Calculated properties

Crystal & Space group & System & Theory & Remark & Calculated band gap [eV] & expt. \\
\hline
Ca6NiMn2N6 & #148 & - & r2SCAN+rVV10 & - & 0.67 & - \\
LuInN2 & R-3m & start: HSE06 & GW (G₀W₀@HSE06) & - & 2.65 & - \\
KCaF3 (potassium calcium fluoride) & #161 & - & r2SCAN0 & - & 10.08 & KCaF3 (Pnma): band gap = 10.86 eV \\
LiMo2O5(AsO4) & Pmmn & - & r2SCANh & - & 4.06 & - \\
Pr3Ru3I & #189 & - & r2SCAN & 4f levels left out & 0.00 & - \\
ScMn4Ga8 & #139 & - & r2SCAN & - & 0.00 & - \\
KAl(SO4)2 (aluminum potassium sulfate) & #147 & - & an optimally tuned hybrid & - & 10.64 & - \\
NaBiS2 (sodium bismuth sulfide) & #141 & - & HSE06 & - & 1.21 & NaBiS2 (alloy, Fm-3m): band gap = 1.4 eV (nanostructure, optical absorption) \\
ScCrTe3 & Fddd & - & r2SCAN & - & 0.19 & - \\
Na4CuF6 & P-1 & - & HSE06 & - & 4.92 & - \\
Si (silicon) & #122 & - & HSE06 & - & 1.32 & Si (α): band gap = 1.1 eV \\
Cs6InAs3 & P21/m & - & HSE06 & - & 1.41 & - \\
Mg5N2TeBr2 & #139 & - & r2SCAN+rVV10 & - & 2.89 & - \\
Sr2NHF2 & #156 & - & HSE06 & - & 4.34 & - \\
Hg2AuTe2F & #2 & - & r2SCAN+D4 & - & 1.14 & - \\
LiF·2H2O & #84 & - & evGW0 & - & 10.90 & - \\
ZrTiN2I2 & #25 & - & HSE06 & - & 1.30 & - \\
Zr2WSn & #216 & - & r2SCAN & - & 0.00 & - \\
FeCrS3 & #62 & - & r2SCAN & - & 0.74 & - \\
ZnIr2Te4 & Fd-3m & - & HSE06 & - & 1.08 & - \\
Li2AlNbO5 & #129 & - & HSE06 & - & 5.18 & - \\
Na4LiF5 & Immm & - & HSE06 & - & 8.87 & - \\
Rb2Sr(O2)2 & #122 & start: r²SCAN & GW (G₀W₀@r2SCAN) & - & 5.28 & - \\
Nb3I8 (triniobium octaiodide) & #156 & - & HSE06 & - & 0.98 & - \\
TlAgF6 & P21/c & - & r2SCAN & - & 1.64 & - \\
Na7Li5O6 & #5 & - & HSE06 & - & 4.28 & - \\
YCuS2 & #19 & - & HSE06 & - & 2.10 & - \\
CsLuBiF7 & Cmcm & - & HSE06 & - & 6.74 & - \\
MgCl2 & Pa-3 & - & HSE06 & - & 5.69 & MgCl2 (R-3m): band gap = 9.2 eV \\
dehydroxylated pyrophyllite (Al2Si4O11) & #2 & - & HSE06 & - & 6.13 & - \\
CsLuCdTe3 & #63 & - & HSE06 & - & 2.19 & - \\
NbIBr2Cl & #2 & - & HSE06 & - & 1.71 & - \\